Calculated properties

trigonal S1 Se1 Te2 W2 [P3m1] / evGW0@r2SCAN / calculated widest band gap in the vicinity of the Fermi level: 0.954 eV / calculated highest occupied to lowest unoccupied eigenvalue gap: 0.954 eV
orthorhombic H1 Mn1 Ni1 O3 [Cmc21], neutral Mn vacancy (V_Mn), cell size N_atoms = 24 / r2SCAN0 / calculated widest band gap in the vicinity of the Fermi level: 2.600 eV / calculated highest occupied to lowest unoccupied eigenvalue gap: 2.600 eV / total magnetic moment per cell: 3 μ_B / maximum spin magnetic moment on a single atom: 3.093 μ_B
monoclinic Ca1 Cu1 F5 [C2/c] / N12 (remark: not the ground state; doubtful: the moment doesn't fit the electron count, so bands are partly filled on this k-mesh) / calculated widest band gap in the vicinity of the Fermi level: 6.143 eV / calculated highest occupied to lowest unoccupied eigenvalue gap: 0.000 eV
orthorhombic S2 Se1 Te1 Zn4 [Pmm2], neutral antisite Se on the Te sublattice (Se_Te), cell size N_atoms = 32 / MN15 / calculated widest band gap in the vicinity of the Fermi level: 3.344 eV / calculated highest occupied to lowest unoccupied eigenvalue gap: 3.344 eV
Y2CSe [P63/mmc] / TASK / calculated widest band gap in the vicinity of the Fermi level: 0.676 eV / calculated highest occupied to lowest unoccupied eigenvalue gap: 0.676 eV
trigonal Hg1 Mg1 S6 Zn4 [P3m1], neutral antisite Mg on the Zn sublattice (Mg_Zn) (site 4 of 4), cell size N_atoms = 36 / HLE16 / calculated widest band gap in the vicinity of the Fermi level: 2.286 eV / calculated highest occupied to lowest unoccupied eigenvalue gap: 2.286 eV
rhombohedral Cl6 K1 Na2 Sb1 [R3] / DSH / calculated widest band gap in the vicinity of the Fermi level: 6.038 eV / calculated highest occupied to lowest unoccupied eigenvalue gap: 6.038 eV
wurtzite InAs [P63mc], Ta-for-In substitution (Ta_In), dopant: Ta, 12.5% / AM05 (remark: doubtful: the moment doesn't fit the electron count, so bands are partly filled on this k-mesh) / calculated widest band gap in the vicinity of the Fermi level: 0.360 eV / calculated highest occupied to lowest unoccupied eigenvalue gap: 0.000 eV [experiment: InAs (wurtzite, P63mc): band gap 0.48 eV (nanostructure, 10 K, polarized photocurrent spectroscopy)]
Mo2S3Se [P-6m2], neutral S vacancy (site 3 of 3), 36-atom cell / r²SCAN / calculated widest band gap in the vicinity of the Fermi level: 0.228 eV / calculated highest occupied to lowest unoccupied eigenvalue gap: 0.228 eV [experiment: Mo2S3Se (alloy, P63/mmc): optical gap 1.79 eV (1 layer, photoluminescence)]
CdZn2Se3 [Cc], P substituting for Se (site 3 of 3), 1 in 18 / r²SCAN / calculated widest band gap in the vicinity of the Fermi level: 1.469 eV / calculated highest occupied to lowest unoccupied eigenvalue gap: 0.000 eV
trigonal Al1 Ga2 In1 P4 [P3m1] / HSE06 / calculated widest band gap in the vicinity of the Fermi level: 1.889 eV / calculated highest occupied to lowest unoccupied eigenvalue gap: 1.889 eV
monoclinic Cd2 Hg2 Mg1 Te5 [Cm], neutral Hg vacancy (V_Hg) (site 1 of 2), cell size N_atoms = 30 / HSE06 (remark: doubtful: the run may have ended in a false, metastable or unconverged electronic or spin state) / calculated widest band gap in the vicinity of the Fermi level: 1.275 eV / calculated highest occupied to lowest unoccupied eigenvalue gap: 0.000 eV
monoclinic At4 Ta1 [C2/m], I-for-At substitution (I_At) (site 3 of 3), on 1 of 24 sublattice sites / r2SCAN+D3(BJ)-ATM / calculated widest band gap in the vicinity of the Fermi level: 0.413 eV / calculated highest occupied to lowest unoccupied eigenvalue gap: 0.413 eV
triclinic Hg1 Se6 Zn5 [P1], neutral antisite Hg on the Zn sublattice (Hg_Zn) (site 1 of 5), cell size N_atoms = 24 / RS-DDH+SOC / calculated widest band gap in the vicinity of the Fermi level: 1.384 eV / calculated highest occupied to lowest unoccupied eigenvalue gap: 1.384 eV
PbS2 [Pa-3] / LMBJ / calculated widest band gap in the vicinity of the Fermi level: 1.683 eV / calculated highest occupied to lowest unoccupied eigenvalue gap: 1.683 eV
monoclinic K2 Se1 Sn1 Te1 [P21/m], Bi-for-Te substitution (Bi_Te), dopant: Bi, 12.5% / r2SCAN+rVV10 / calculated widest band gap in the vicinity of the Fermi level: 0.883 eV / calculated highest occupied to lowest unoccupied eigenvalue gap: 0.000 eV
monoclinic Ga2 Hg1 S2 Se2 [C2], As-for-Se substitution (As_Se), dopant: As, 10% / HSE06 / calculated widest band gap in the vicinity of the Fermi level: 1.518 eV / calculated highest occupied to lowest unoccupied eigenvalue gap: 1.518 eV / total magnetic moment per cell: 1 μ_B / maximum spin magnetic moment on a single atom: 0.432 μ_B
CaMg3O4 [Pmmm], neutral O vacancy (site 3 of 3), 32-atom cell / PBEsol / calculated widest band gap in the vicinity of the Fermi level: 2.288 eV / calculated highest occupied to lowest unoccupied eigenvalue gap: 2.195 eV
chalcopyrite AgInS2, Lu-for-Ag substitution (Lu_Ag), dopant: Lu, 25% / HSE06 / calculated widest band gap in the vicinity of the Fermi level: 0.698 eV / calculated highest occupied to lowest unoccupied eigenvalue gap: 0.000 eV [experiment: undoped AgInS2 (I-42d): band gap 1.87 eV (300 K)]
In4GaAlP6 [P3m1], neutral P vacancy (site 2 of 6), 48-atom cell / HSE06 / calculated widest band gap in the vicinity of the Fermi level: 0.326 eV / calculated highest occupied to lowest unoccupied eigenvalue gap: 0.000 eV
NaHgSe [C2/m], neutral Xe interstitial, 24-atom cell / r²SCAN (remark: doubtful: the cell, or its vacuum, may be too small for this result) / calculated widest band gap in the vicinity of the Fermi level: 1.258 eV / calculated highest occupied to lowest unoccupied eigenvalue gap: 1.258 eV
orthorhombic Na2 S6 Sn2 Zn1 [Fdd2], Sb-for-Sn substitution (Sb_Sn), on 1 of 8 sublattice sites / HSE06 (remark: doubtful) / calculated widest band gap in the vicinity of the Fermi level: 0.908 eV / total magnetic moment per cell: 0.000 μ_B / maximum spin magnetic moment on a single atom: 0.000 μ_B [experiment: undoped Na2 S6 Sn2 Zn1 (orthorhombic, Fdd2): band gap 2.71 eV]
tetragonal Al1 As4 In3 [I-42m], neutral In vacancy (V_In) (site 1 of 2), cell size N_atoms = 40 / PBEsol / calculated widest band gap in the vicinity of the Fermi level: 0.207 eV / calculated highest occupied to lowest unoccupied eigenvalue gap: 0.000 eV
monoclinic Al2 In1 N2 P1 [Cm], neutral P vacancy (V_P) (next to 4 Al), cell size N_atoms = 36 / mBEEF / calculated widest band gap in the vicinity of the Fermi level: 0.770 eV / calculated highest occupied to lowest unoccupied eigenvalue gap: 0.162 eV